Zn2SnGeO6 (R3) was studied in HSE06@PBE, where its calculated bandgap energy equals 3.4 eV.
In experiments on GeO2 (P42/mnm), the band gap is 4.68 eV (rutile, 10 K, optical absorption). rutile GeO2 (P42/mnm) (started as rutile) was studied in DFT-PBEsol, where its calculated bandgap energy equals 1.6 eV.
Within PBE0@PBE, a 2D slab of In₃Se₂S is found to have a calculated bandgap energy of 3.0 eV.
WMoTe4 (Pm) (+3% biaxial strain in the (001) plane, other dimensions held) was studied in DFT (LDA), where its calculated bandgap energy equals 0.0 eV.
Within DFT-PBE, a 2D slab of ordered HfSSe₀.₅Te₀.₅ (in-plane εxx = εyy = -2.4%) is found to have a calculated bandgap energy of 0.0 eV.
Na₂Zn₂CSe (P4mm) (ε_[001] = -1.2%, uniaxial) was studied in HSE06@PBE, where its calculated bandgap energy equals 1.3 eV.
Within PBE+D3(BJ), MoNbSe₄ (P6̄m2) ((0001)-plane biaxial strain: +0.8%) is found to have a calculated bandgap energy of 0.0 eV.
Experiment gives MgZn2O3 (alloy, P63mc) a band gap of 3.99 eV (film, optical transmission). Within HSE06@PBE, MgZn₂O₃ (Cm) (+2% [010] uniaxial strain, lateral dimensions fixed) is found to have a calculated bandgap energy of 3.1 eV.
Within DFT (LDA), B2PAs (Pm) is found to have a calculated bandgap energy of 1.0 eV.
GaInBN₃ (Amm2) was studied in DFT-HSE06, where its calculated bandgap energy equals 1.5 eV.
Experimentally, BeTe (F-43m) has a band gap of 2.8 eV. zinc-blende BeTe was studied in HSE06@PBE, where its calculated bandgap energy equals 2.6 eV.
Within DFT-PBEsol, a 2D slab of ordered Mg₀.₅Cd₀.₅Cl₂ (+4% in-plane uniaxial strain perpendicular to the shortest lattice vector) is found to have a calculated bandgap energy of 4.1 eV.